Simulation summary

formula & symmetry & system & experiment & theory & remark & result \\
\hline
Heusler MnCo2Sb & - & - & - & HSE06 hybrid DFT & - & heat of formation -0.25 eV atom⁻¹ \\
BSi2As & I-42d & +1.5% (001) biaxial strain & - & GW (G0W0 from HSE06) & - & computed lowest direct bandgap 0.752 eV \\
CaNiC2 & Amm2 & - & - & HSE03 & doubtful & computed E_gap 0.37 eV \\
ZnAlAsSe & R3m & - & - & PBEsol+D3 & - & lowest q = 0 optical phonon frequency ν_opt (minus sign if imaginary) 58.64 cm⁻¹ \\
LuIrCoIn & F-43m & - & - & HSE06 hybrid DFT & - & lowest q = 0 optical phonon frequency ν_opt (minus sign if imaginary) 152.4 cm⁻¹ \\
RbCdYCl6 & P312 & - & - & PET-MAD-S 1.6 (machine-learned potential) & - & volume 33.0 Å³/atom \\
KCdSbCl6 & P312 & - & - & HSE06 hybrid DFT & - & computed lowest direct bandgap 4.316 eV; Voigt–Reuss–Hill shear modulus 5.50 GPa; Hill-averaged Young's modulus 14.64 GPa; second-order elastic constant C11 30.00 GPa; second-order elastic constant C12 18.05 GPa; second-order elastic constant C13 9.50 GPa \\
Hg5MnSe2Te4 & P3m1 & - & - & GGA-PBEsol & not the ground state & net spin moment 0.41 μB per atom \\
L21 Co2MnGa & - & +2% (111) biaxial strain & unstrained Co2MnGa (L21 full Heusler (Cu2MnAl type), Fm-3m): saturation moment per atom = 1.012 μB (magnetometry) & HSE06 hybrid DFT & - & net spin moment 1.89 μB per atom \\
TaNiAs & P63/mmc & - & - & MS-PBEl & - & heat of formation -0.30 eV atom⁻¹ \\
Be3HgS4 & Cmmm & - & - & GGA-PBEsol & without LO-TO splitting & highest Γ-point phonon frequency 456 cm⁻¹ \\
Ba4Mg2Sb3As & Cm & - & - & r2SCAN meta-GGA & - & heat of formation -1.19 eV atom⁻¹ \\